| Compound | Symmetry | Case | lab value | Functional | Remark | Result |
|---|---|---|---|---|---|---|
| Be2CdHgTe4 | I-4, no. 82 | - | - | DD-r2SCANH | - | calculated minimum direct energy gap 2.128 eV |
| AuAlO2 | Pna21, no. 33 | - | - | r2SCAN meta-GGA | - | CBM effective mass 1.37 m0 |
| ZrHf2TaN4 | P2/m | - | - | SevenNet-0 (machine-learned potential) | - | E_form -1.57 eV atom⁻¹ |
| In5P3Sb2 | R3m, no. 160 | - | - | HISS | - | calculated band gap 0.15 eV |
| AuAgBi4 | P4/mmm, no. 123 | - | - | optPBE-vdW | - | N(E) within ~0.2 eV of E_F 0.335 states/eV per atom |
| Sr3PtO4 | I4/mmm, no. 139 | - | - | SOGGA11 | - | m_h* (harmonic average over directions) 2.279 m0; elastic stiffness constant C11 209.0 GPa; elastic stiffness constant C12 100.5 GPa; elastic stiffness constant C13 8.48 GPa; elastic stiffness constant C33 110.6 GPa |
| Al3BN2P2 | P-4m2, no. 115 | - | - | r2SCAN meta-GGA | - | lowest zone-center optical phonon frequency (negative if imaginary) 183.7 1/cm; lattice thermal conductivity (κ_xx + κ_yy + κ_zz)/3 at room temperature 99.43 W/mK; phonon thermal conductivity κ_ph in the plane normal to c at room temperature 113.9 W/mK; direction-averaged lattice contribution to the thermal conductivity at room temperature with every element isotopically pure 100.5 W/mK |
| ZnGa2Se3Te | P1, no. 1 | - | - | DFT (PBEsol) | - | m_h* (harmonic average over directions) 0.231 m0; arithmetic mean of the Voigt and Reuss shear moduli 24.32 GPa; polycrystalline Young's modulus (Hill) 60.75 GPa; maximum zone-centre vibrational frequency of the computational cell 243.4 1/cm; Poisson's ratio ν_H in the Hill approximation 0.249; aggregate compressional wave velocity V_P 3.676 km/s |
| Mg2ScIn | P4/mmm, no. 123 | - | - | DFT (PBEsol) | - | elastic stiffness constant C13 31.88 GPa; elastic stiffness constant C33 93.76 GPa; elastic stiffness constant C44 47.12 GPa; Poisson's ratio ν_H in the Hill approximation 0.286 |
| Li2Ga2SSe3 | C2 | - | - | HSE06 hybrid DFT | - | mean atomic volume 22.5 Å^3/atom |
| Mg4SeTe3 | Pmn21, no. 31 | - | - | PET-OMat-S (machine-learned potential) | - | mean atomic volume 32.5 Å^3/atom |
| Rh4Cu | I4/m, no. 87 | - | - | r2SCAN meta-GGA | - | mean atomic volume 13.4 Å^3/atom |
| orthorhombic BaTiO3 | - | - | volume 12.85 Å³/atom (diffraction) | r2SCAN meta-GGA | - | mean atomic volume 13.0 Å^3/atom |
| NaZnAs | P63mc, no. 186 | - | - | DFT (PBEsol) | without LO-TO splitting | highest optical phonon frequency at Γ 220 1/cm |
| In6AlSb7 | I-4m2, no. 119 | - | - | DFT-LDA | doubtful: it includes the strain energy of another functional's geometry | E_form -0.08 eV atom⁻¹ |
| Sc3AsS2Se4 | Cm, no. 8 | +1.5% uniaxial deformation along [010] | - | rVV10 | - | lowest zone-center optical phonon frequency (negative if imaginary) 59.32 1/cm |
| CaYIr4 | F-43m, no. 216 | +3% biaxial strain parallel to (001) | - | HSE06 hybrid DFT | without LO-TO splitting | highest optical phonon frequency at Γ 233 1/cm |
| Pb3Sn2SeTe4 | I4mm, no. 107 | - | - | MS-B86bl | doubtful: it includes the strain energy of another functional's geometry | E_form -0.34 eV atom⁻¹ |
| La2Ru2SiGe | Imma, no. 74 | - | - | HISS | - | calculated band gap 0.00 eV |
| BaCaZr2O6 | Imm2, no. 44 | - | - | HSE06 hybrid DFT | - | calculated band gap 5.27 eV |
| CrNi | P4/mmm, no. 123 | - | - | DFT (PBEsol) | - | lowest zone-center optical phonon frequency (negative if imaginary) 206.2 1/cm |
| Y6P3TeS2 | C2/m, no. 12 | sheared by +2.25% between the [100] and [010] axes | - | optB86b-vdW | - | N(E) within ~0.4 eV of E_F 0.345 states/eV per atom |
| CsGeH3 | R3m, no. 160 | - | - | HLE17 | - | m_h* (harmonic average over directions) 0.540 m0 |
| InAl2GaP2Bi2 | Amm2, no. 38 | - | - | DFT (PBEsol) | - | compression modulus 55 GPa |
| RbBaP | P63/mmc | - | - | HSEsol | - | calculated band gap 1.23 eV |
| Sc3Se2Te2 | C2/m, no. 12 | - | - | SevenNet-l3i5 (machine-learned potential) | - | lowest zone-center optical phonon frequency (negative if imaginary) 63.44 1/cm |
| TiSnO4 | I-4m2, no. 119 | +3% biaxial strain parallel to (001) | - | rSCAN | - | calculated band gap 2.54 eV |
| Ba4SSe3 | R-3m, no. 166 | - | - | SevenNet-l3i5 (machine-learned potential) | - | elastic stiffness constant C44 21.86 GPa; Poisson's ratio ν_H in the Hill approximation 0.283; aggregate compressional wave velocity V_P 3.538 km/s; polycrystalline transverse sound velocity 1.946 km/s; elastic Debye temperature θ_D 194.7 K |
| AgCd2AlTe4 | I-42m | - | - | DFT (PBEsol) | - | compression modulus 45 GPa |
| BiTaO4 | I41/a | - | BiTaO4 (Pnna): volume 13.72 Å³/atom (diffraction) | MACE-MPA-0+D3(BJ) (machine-learned potential) | - | mean atomic volume 13.3 Å^3/atom |
| Pb3Ge5 | Amm2, no. 38 | - | - | HSEsol+SOC | - | N(E) within ~0.2 eV of E_F 0.080 states/eV per atom |
| Ca2GaSn | Amm2, no. 38 | - | - | DFT (PBEsol) | - | mean atomic volume 27.5 Å^3/atom |